First-principles data

GGA-PBEsol run on rhombohedral Co3Ta (space group R-3m, no. 166), ε = +4.5% along [0001], all other strain components zero finished: density of states within about 0.4 eV of the Fermi energy = 1.237 states/eV per atom, ΔE vs. the undeformed cell = 35.62 meV/atom, σ (uniaxial, tension positive) = 21.00 GPa
GFN1-xTB (tight binding) run on monoclinic Si2CGe (space group Cm, no. 8), -1.2% strain applied along the [100] axis finished: density of states within about 0.4 eV of the Fermi energy = 0.109 states/eV per atom, ΔE vs. the undeformed cell = 1.211 meV/atom, σ (uniaxial, tension positive) = -2.072 GPa
WC run on hexagonal AlHf6SiC4 (space group P-6m2, no. 187), in the Ti6AlSiC4 lattice finished: density of states within about 0.4 eV of the Fermi energy = 0.264 states/eV per atom
WC run on tetragonal AuPd (space group I4/mmm, no. 139) (remark: doubtful: the average over energy may be far from the value at the Fermi level itself, and can even change the other way) finished: density of states within about 0.4 eV of the Fermi energy = 0.759 states/eV per atom
r²SCAN run on trigonal Sn2Si4CGe5 (space group P3m1, no. 156) finished: density of states within about 0.4 eV of the Fermi energy = 0.103 states/eV per atom
DFT-LDA run on Bi4NI (space group P3m1) finished: density of states within about 0.4 eV of the Fermi energy = 0.342 states/eV per atom
DFT-LDA run on tetragonal Pd5PtFe6 (space group P4/mmm, no. 123) finished: density of states within about 0.4 eV of the Fermi energy = 0.857 states/eV per atom, spin polarization near the Fermi level = -53.37 %, maximum local spin moment = 2.884 μB
r²SCAN run on monoclinic Al5Cu6 (space group C2/c, no. 15), +3% (001) biaxial strain, out-of-plane dimension fixed finished: density of states within about 0.4 eV of the Fermi energy = 0.332 states/eV per atom
DFT-LDA run on trigonal FeI2 (space group P-3m1, no. 164), +2% strain applied along the [11-20] axis finished: density of states within about 0.4 eV of the Fermi energy = 1.298 states/eV per atom, maximum local spin moment = 3.250 μB; vs experiment: unstrained FeI2 (P-3m1): ordered moment = 3.7 μB (for Fe)
r²SCAN run on orthorhombic NiCoMn2 (space group Pmmm, no. 47) (remark: doubtful: the average over energy may be far from the value at the Fermi level itself, and can even change the other way) finished: density of states within about 0.4 eV of the Fermi energy = 0.805 states/eV per atom, spin polarization near the Fermi level = -43.49 %
r²SCAN run on trigonal ScB2N3 (space group P3m1, no. 156) (remark: doubtful: the average over energy may be far from the value at the Fermi level itself, and can even change the other way) finished: density of states within about 0.4 eV of the Fermi energy = 0.403 states/eV per atom
r2SCAN+D3(BJ) run on monoclinic ordered W0.75Mo0.25S0.5Te1.5 (space group Pm, no. 6), ε = -3.6% along [100], all other strain components zero finished: density of states within about 0.4 eV of the Fermi energy = 0.220 states/eV per atom, ΔE vs. the undeformed cell = 18.69 meV/atom, σ (uniaxial, tension positive) = -6.943 GPa
r²SCAN run on monoclinic Bi2Rh, biaxial ε∥ = +1.5%, (001) plane finished: density of states within about 0.4 eV of the Fermi energy = 0.329 states/eV per atom, ΔE vs. the undeformed cell = 6.249 meV/atom, mean in-plane stress (negative in compression) = 2.673 GPa
rev-vdW-DF2 run on CaTiCo10 (space group P6/mmm) (remark: doubtful) finished: density of states within about 0.4 eV of the Fermi energy = 1.431 states/eV per atom, spin polarization near the Fermi level = -61.43 %, maximum local spin moment = 1.544 μB
WC run on CoAgAl2 (space group P4/mmm), spins ferromagnetic finished: density of states within about 0.4 eV of the Fermi energy = 0.369 states/eV per atom, spin polarization near the Fermi level = 2.21 %, maximum local spin moment = 0.527 μB
r²SCAN run on monoclinic Nb2TaN3 (space group P2/m, no. 10) finished: density of states within about 0.4 eV of the Fermi energy = 0.427 states/eV per atom
GGA-PBE run on WVC (space group Pna21) finished: density of states within about 0.4 eV of the Fermi energy = 0.538 states/eV per atom
TPSS run on Hf2WMo3N6 (space group P3m1), at 6 GPa finished: density of states within about 0.4 eV of the Fermi energy = 0.348 states/eV per atom
optB88-vdW run on orthorhombic PtRhO4 (space group Pmmm, no. 47), biaxial ε∥ = +2.4%, (001) plane finished: density of states within about 0.4 eV of the Fermi energy = 0.626 states/eV per atom
vdW-DF-cx run on monoclinic Ta2ZrC3 (space group C2/c, no. 15) finished: density of states within about 0.4 eV of the Fermi energy = 0.285 states/eV per atom, energy relative to the Immm ordering = 0.017 meV/atom
GFN1-xTB (tight binding) run on orthorhombic Mo3TaS8 (space group Imm2, no. 44), -1% strain applied along the [010] axis finished: density of states within about 0.4 eV of the Fermi energy = 0.320 states/eV per atom
SCAN run on rhombohedral Al5Ir (space group R-3c, no. 167), biaxial ε∥ = +1.6%, (0001) plane finished: density of states within about 0.4 eV of the Fermi energy = 0.421 states/eV per atom
AM05 run on cubic As2Pb2O7 (space group Fd-3m, no. 227) (remark: doubtful) finished: density of states within about 0.4 eV of the Fermi energy = 0.307 states/eV per atom
r²SCAN run on monoclinic ordered Ta0.5Nb2.5Mo3Al2 (space group C2, no. 5), biaxial ε∥ = -1.2%, (001) plane (remark: doubtful) finished: density of states within about 0.4 eV of the Fermi energy = 0.788 states/eV per atom
WC run on orthorhombic TiTa5C6 (space group Cmmm, no. 65) (remark: doubtful) finished: density of states within about 0.4 eV of the Fermi energy = 0.305 states/eV per atom
GGA-PBE run on monoclinic ordered Ta2.5Nb0.5VC4 (space group P2/m, no. 10), +1% strain applied along the [100] axis finished: density of states within about 0.4 eV of the Fermi energy = 0.396 states/eV per atom, ΔE vs. the undeformed cell = 1.661 meV/atom, σ (uniaxial, tension positive) = 5.036 GPa
GGA-PBE run on HfZr5N6 (space group P2/m), +2.4% biaxial strain in the (001) plane finished: density of states within about 0.4 eV of the Fermi energy = 0.325 states/eV per atom
GGA-PBE run on orthorhombic ordered TiGe0.5Si1.5 (space group C222, no. 21), +1.5% strain applied along the [001] axis (remark: doubtful: the average over energy may be far from the value at the Fermi level itself, and can even change the other way) finished: density of states within about 0.4 eV of the Fermi energy = 0.382 states/eV per atom
GGA-PBEsol run on orthorhombic Nb2S5 (space group Pmmn, no. 59), under 4 GPa finished: density of states within about 0.4 eV of the Fermi energy = 0.322 states/eV per atom, enthalpy with the I4/mmm phase taken as zero = -364.1 meV/atom
r2SCAN+rVV10 run on orthorhombic In2Ag9Au (space group Cmmm, no. 65), ε = +1.6% along [100], all other strain components zero finished: density of states within about 0.4 eV of the Fermi energy = 0.284 states/eV per atom
GGA-PBE run on TiVO4 (space group Pc), +1.5% uniaxial strain along [001], other dimensions held finished: density of states within about 0.4 eV of the Fermi energy = 0.341 states/eV per atom, spin polarization near the Fermi level = 90.55 %, maximum local spin moment = 0.757 μB, ΔE vs. the undeformed cell = 2.151 meV/atom, σ (uniaxial, tension positive) = 4.624 GPa
rSCAN run on hexagonal WTiN2 (space group P-6m2, no. 187) finished: density of states within about 0.4 eV of the Fermi energy = 0.529 states/eV per atom